* orthorhombic AgCuS (#63): r2SCANh theoretical least direct gap 1.03 eV, density 6.10 g/cm³, energy above competing phases -12 meV/atom [expt.: density 6.26 g/cm³ (stromeyerite, from X-ray cell); AgCuS (room-temperature orthorhombic (beta), Cmc21): band gap 0.9 eV (optical diffuse reflectance)]
* trigonal CaGaSn (#156): r2SCAN+rVV10 shear modulus 32 GPa, Young's modulus 79 GPa
* tetragonal Eu$_{6}$O$_{2}$PbSn (#123): DFT (r2SCAN) volume 25.3 Å³ per atom
* Fe2O3 (P-1): r2SCAN+U volume 11.0 Å³ per atom [expt.: Fe2O3 (R-3c): volume 10.04 Å³/atom (diffraction)]
* K9Mn2As2F7 (I4/mmm): DFT (r2SCAN) largest atomic moment 3.81 μB, magnetisation 0.00 T, size of the spin polarisation at Fermi level 0.0 %, lead of parallel spins over the best other order -533 meV per magnetic atom
* monoclinic La$_{2}$NaO$_{6}$V (#14), no spin: DFT (r2SCAN) theoretical band gap 2.29 eV
* OsInGa2 (Pmn21): r2SCAN with spin-orbit coupling overall share of the conduction edge's spins on one axis in r2SCAN 61 %, valley splitting of the valence edge in r2SCAN 0.000 meV
* L10 HgPt: DFT (r2SCAN) net moment 0.00 μB per atom
* monoclinic AgITe$_{2}$ (#4): r2SCAN+rVV10 volume 33.9 Å³ per atom
* orthorhombic FeO$_{4}$S (#62): r2SCAN+U+rVV10 density 3.59 g/cm³ [expt.: FeO4S (phase not stated): density 3.7 g/cm³]
* orthorhombic N$_{2}$NaV (#64): DFT (r2SCAN) net moment 0.00 μB per atom
* tetragonal GaLiO$_{4}$Si (#82): DFT (PBE) volume 12.3 Å³ per atom [expt.: GaLiO4Si (R3): volume 11.64 Å³/atom (diffraction)]